Computed values

compound  symmetry  case  theory  remark  result  experimental value
AlGaIn2P4  Cm, #8  (001)-plane biaxial strain: -1%  PBEsol  without LO-TO splitting  highest optical phonon frequency at Γ 433 1/cm  -
CaO6PbZr2  Pmm2, #25  -  mBJ  -  electron effective mass m* 0.86 m₀  -
S5SeSn4Te2  -  nanosheet, biaxial in-plane strain ε = -0.5%  PBE  doubtful  workfunction 5.03 eV  -
MnCoPdPt  Pmm2  -  LDA  not the ground state  D(E) averaged from about 0.2 eV below to about 0.2 eV above EF 1.103 states/eV per atom; average Fermi velocity 2.427 10⁵ m/s; spin polarization around the Fermi energy -31.64 %; largest on-site spin moment 3.448 μB  -
CSi7  P-43m, #215  (001)-plane biaxial strain: -3%  LDA  -  D(E) averaged from about 0.2 eV below to about 0.2 eV above EF 0.107 states/eV per atom; strain energy per atom 20.35 meV/atom; average in-plane stress (σxx + σyy)/2 (tensile > 0) -6.464 GPa  -
FeB-type MnB  Pnma  spins alternating (010) planes  PBE  -  net magnetic moment μ 0.00 μ_B/atom  MnB (FeB type, Pnma): saturation moment per atom 0.915 μB
BrNbP  P-6m2, #187  with the lattice vectors of NbPCl  optB88-vdW  -  calculated electronic band gap 0.00 eV  -
Fe4Co3  R-3m  at 2.5 GPa  PBE  -  D(E) averaged from about 0.2 eV below to about 0.2 eV above EF 1.141 states/eV per atom; spin polarization around the Fermi energy -55.03 %; largest on-site spin moment 2.551 μB  -
Al3C4Hf2  P63/mmc, #194  -  PET-MAD-S 1.6 (machine-learned potential)  -  cell volume per atom 11.7 A^3/atom  -
C3HfMoTa  P-3m1, #164  pressurized to 5 GPa  PBEsol  -  D(E) averaged from about 0.4 eV below to about 0.4 eV above EF 0.342 states/eV per atom  -
ordered In0.75Ga0.25P  P-43m, #215  -  LDA  -  formation energy per atom -0.25 eV/atom  -
Br2INaO2  Cmcm, #63  -  LDA  doubtful: it includes the strain energy of another functional's geometry  formation energy per atom -0.94 eV/atom  -
ordered InSe0.75S0.25  Cm, #8  -  r2SCAN+D3(BJ)  -  formation energy per atom -0.68 eV/atom  -
ThCr2Si2-type As2LaPd2  -  (001)-plane biaxial strain: +3%  PBEsol  -  cell volume per atom 19.5 A^3/atom  -
NiCu2Al  R-3m  +2.25% uniaxial strain along [0001], other dimensions held  vdW-DF-cx  -  calculated electronic band gap 0.00 eV  -
TeSe3  P4/mmm  -  PBEsol  -  average Fermi velocity 12.64 10⁵ m/s  -
BrFN2Ti2  -  nanosheet, biaxial in-plane strain ε = +0.5%  RPBE  doubtful  CBM depth below vacuum 5.71 eV  -
MoS8TaW2  Pmm2, #25  -2% [100] uniaxial strain  rev-vdW-DF2  -  D(E) averaged from about 0.4 eV below to about 0.4 eV above EF 0.279 states/eV per atom; strain energy per atom 5.245 meV/atom; uniaxial normal stress (compression negative) -4.572 GPa  -
Nb3O8W  P2/m, #10  pressurized to 20 GPa  PBE  -  D(E) averaged from about 0.4 eV below to about 0.4 eV above EF 0.397 states/eV per atom  -
inverse perovskite CInSc3  -  -  PET-MAD-S 1.6 (machine-learned potential)  -  formation energy per atom -0.84 eV/atom  -
ordered Sc0.5Ga0.5N  R-3m, #166  -  PW91  -  calculated electronic band gap 1.46 eV  -
YTaO4  I-4m2  -  GW (G0W0 from PBEsol)  -  calculated minimum direct energy gap 4.721 eV  YTaO4 (C2/c): band gap 5.0 eV (transmittance)
BaCaO6Ti2  Pmm2, #25  +1.5% [010] uniaxial strain  HSE03  -  calculated minimum direct energy gap 3.395 eV  -
AlAs (aluminium arsenide)  -  -  r²SCAN  -  longitudinal wave velocity of the polycrystalline aggregate 6.061 km s⁻¹; isotropic aggregate VS 3.471 km s⁻¹; Debye temperature (elastic) 404.5 K  longitudinal speed of sound 5.7 km/s (approximate, derived from GaAs/AlAs superlattice line frequencies with elastic model, along growth axis, Raman folded acoustic phonons), Debye temperature 417 K (cubic, 300 K)